DFT results

Within GGA-PBEsol, YAl3O6 [R3] (+2.25% uniaxial strain along [0001]) (remark: without LO-TO splitting) is found to have a highest phonon wavenumber at q = 0 (without LO–TO splitting) of 730 1/cm. Within SevenNet-l3i5 (machine-learned potential), rhombohedral RuPt [R-3m, No. 166] (remark: without LO-TO splitting) is found to have a highest phonon wavenumber at q = 0 (without LO–TO splitting) of 253 1/cm. D022 hafnium trialuminide was studied in PET-OMat-S (machine-learned potential) (remark: without LO-TO splitting), where its highest phonon wavenumber at q = 0 (without LO–TO splitting) equals 315 1/cm. tetragonal AgYSn2 [P4/mmm, No. 123] (constrained to the MgYSn2 lattice) was studied in PET-MAD-S 1.6 (machine-learned potential) (remark: without LO-TO splitting), where its highest phonon wavenumber at q = 0 (without LO–TO splitting) equals 170 1/cm. Within PET-MAD-S 1.6 (machine-learned potential), AgMgSn [I4mm] (remark: without LO-TO splitting) is found to have a highest phonon wavenumber at q = 0 (without LO–TO splitting) of 194 1/cm. rhombohedral Hf2NiAl3 [R-3m, No. 166] was studied in GGA-PBEsol (remark: without LO-TO splitting), where its highest phonon wavenumber at q = 0 (without LO–TO splitting) equals 490 1/cm. Within PET-OMat-S (machine-learned potential), zinc-blende GaAs [F-43m] (+0.75% shear strain between [110] and [001]) (remark: without LO-TO splitting) is found to have a highest phonon wavenumber at q = 0 (without LO–TO splitting) of 253 1/cm. When unstrained GaAs (F-43m) is measured, the highest zone-centre phonon is 269.1 cm⁻¹ (polycrystal, 295 K, micro-Raman). tetragonal BeCdSi2As4 [I-4, No. 82] (under uniaxial strain of -0.75% in the [001] direction) was studied in PET-OMAD-S (machine-learned potential) (remark: without LO-TO splitting), where its highest phonon wavenumber at q = 0 (without LO–TO splitting) equals 489 1/cm. Within GGA-PBEsol, orthorhombic tin(IV) oxide [Pbca, No. 61] (remark: without LO-TO splitting) is found to have a highest phonon wavenumber at q = 0 (without LO–TO splitting) of 708 1/cm. Measurements on SnO2 (rutile, P42/mnm) find a highest zone-centre phonon of 777 cm⁻¹ (single crystal, B2g mode). hexagonal Ti2Se [P63/mmc, No. 194] was studied in HISS (remark: without LO-TO splitting), where its highest phonon wavenumber at q = 0 (without LO–TO splitting) equals 360 1/cm. Within HSE03, tetragonal dinickel boride [I4/mcm, No. 140] (remark: without LO-TO splitting) is found to have a highest phonon wavenumber at q = 0 (without LO–TO splitting) of 459 1/cm. rhombohedral CdAl4As4Te [R3m, No. 160] was studied in r²SCAN (remark: without LO-TO splitting), where its highest phonon wavenumber at q = 0 (without LO–TO splitting) equals 372 1/cm.